Formula & Space group & Case & Functional & Remark & Result & measured \\
\hline
NaAu$_2$CdGe$_2$ & Imm2, no. 44 & - & PBE & - & lowest optical phonon frequency at Γ (imaginary shown as negative) 35.09 cm⁻¹ & - \\
CuGaPCl & R3m & - & RPBE & - & theoretical minimum direct band gap 1.466 eV & - \\
3R-WS2 & R3m & sheet, 2 layers & HSE06@PBE & - & theoretical VBM–CBM gap 1.89 eV & WS2 (R3m): optical gap = 1.95 eV (film, 1 layer, 295 K, micro-photoluminescence peak) \\
TlBi & F-43m & (110) surface, 12.4 Å film & LDA & doubtful: it includes the strain energy of another functional's geometry & specific surface energy 0.36 J/m^2 & - \\
TaVH & Cm, no. 8 & (010) facet, 6.4 Å thick film & PBEsol & - & specific surface energy 2.94 J/m^2 & - \\
zircon-type yttrium arsenate & I4$_1$/amd, no. 141 & (110) facet, 7.5 Å thick film & r2SCAN & - & theoretical VBM–CBM gap 4.23 eV & - \\
TaVO$_5$ & P2$_1$/m, no. 11 & (010) facet, 7.4 Å thick film & HSE06 & - & valence band maximum below the vacuum level 7.68 eV & - \\
PbSnO$_2$ & P4mm, no. 99 & - & MACE-MPA-0 (machine-learned potential) & doubtful: it includes the strain energy of another functional's geometry & heat of formation -1.34 eV/atom & - \\
ZrSnSe4 & C2/m & sheet, 4 layers & vdW-DF-cx & - & work function 5.95 eV & - \\
Mn$_4$Cu & R-3m, no. 166 & (10-11) facet, 4.2 Å thick film & PET-OMat-S (machine-learned potential) & - & specific surface energy 2.47 J/m^2 & - \\
Bi2Sb2SeTe5 & - & sheet & LDA & - & electron affinity (EA) 4.65 eV & - \\
Al$_5$P$_3$As$_2$ & Imm2, no. 44 & (100) facet, 7.9 Å thick film & LDA & - & valence band maximum below the vacuum level 5.67 eV & - \\
CoNi$_3$Si$_8$ & Pm-3m, no. 221 & neutral missing Ni atom, supercell size: 24 atoms & r2SCAN & - & electronic DOS in a window of about ±0.4 eV centered on the Fermi energy 0.201 states/eV per atom & - \\
La$_2$YH$_6$F$_3$ & R-3m, no. 166 & - & r2SCAN & - & G$_H$ 26.49 GPa; Young's modulus E in the Hill approximation 69.60 GPa; maximum zone-centre phonon frequency ω$_{max}$ of the modelled cell 1294 cm⁻¹; ΔE$_{mix}$ vs. P6/mmm LaH$_2$F and P6/mmm YH$_2$F 6.021 meV per atom & - \\
BiSb$_5$Se$_2$Te$_7$ & Cm, no. 8 & sheet, thickness 1 layer & r²SCAN+rVV10 & - & harmonic average of the effective mass of holes over crystal directions 0.404 m0 & - \\
Fe$_3$Co$_2$Ni$_3$ & P-4m2, no. 115 & - & LDA & - & electronic DOS in a window of about ±0.4 eV centered on the Fermi energy 1.041 states/eV per atom; spin polarization P close to the Fermi level -30.92 %; maximum local spin moment 2.552 μB & - \\